Simulation summary

r2SCAN gives Zn4InGaO7 (P63/mmc) (-1.2% biaxial strain in the (11-20) plane) a lowest optical phonon at the zone centre (negative if imaginary) of 24.81 cm⁻¹, a mean electronic relative permittivity of 4.130 and a long-wavelength refractive index (mean over directions) of 2.032.

GW (G₀W₀@r2SCAN) gives trigonal ZrSiC₂ (P3m1, no. 156) (+1.2% equibiaxial strain in (0001)) a calculated smallest direct gap of 1.411 eV.

PBEsol predicts that tetragonal Zn₅S₄Te (I4̄m2, no. 119) has a bulk modulus of 71 GPa.

GAM gives orthorhombic Co₁₀TiAl (Imm2, no. 44) (remark: doubtful) a net magnetic moment of 1.24 μB/atom.

PBEsol predicts that orthorhombic SnZn₃Se₂Te₂ (Amm2, no. 38) (remark: doubtful) has a mean electronic relative permittivity of 11.89 and a long-wavelength refractive index (mean over directions) of 3.448.

HSE06 predicts that tetragonal ZrV₃N₄ (I4/mmm, no. 139) has a calculated band gap of 0.00 eV.

PBEsol predicts that chalcostibite copper antimony disulfide (under uniaxial strain of +3% in the [100] direction) has a volume of 20.3 Å³/atom. Experimentally, unstrained CuSbS2 (Pnma) has a volume of 20.70 Å³/atom (diffraction).

HSE06 predicts that tetragonal BeAg₂SnS₄ (I4̄, no. 82) has a calculated band gap of 2.08 eV.

r2SCAN gives monoclinic SrBiBS₄ (C2/m, no. 12) a mean electronic relative permittivity of 6.135 and a long-wavelength refractive index (mean over directions) of 2.477.

GFN1-xTB (tight binding) predicts that trigonal Ga₂Al₂P₃Sb (P3m1, no. 156) has a bulk modulus of 67 GPa.

PBEsol predicts that cubic ScPtSn (F4̄3m, no. 216) has a density of states within about 0.2 eV of the Fermi level of 0.898 states/eV per atom, a mean Fermi velocity of 3.504 10⁵ m/s, a Drude plasma energy (mean over directions) of 4.155 eV and a resistivity times mean free path, ρλ (mean over directions) of 11.97 10⁻¹⁶ Ω m².

HSE06 predicts that orthorhombic SrTiSi₂O₇ (Cmcm, no. 63) (under uniaxial strain of +1.5% in the [001] direction) has a calculated smallest direct gap of 5.866 eV, an energy relative to the unstrained cell of 2.270 meV/atom and a uniaxial stress, positive in tension of 3.865 GPa.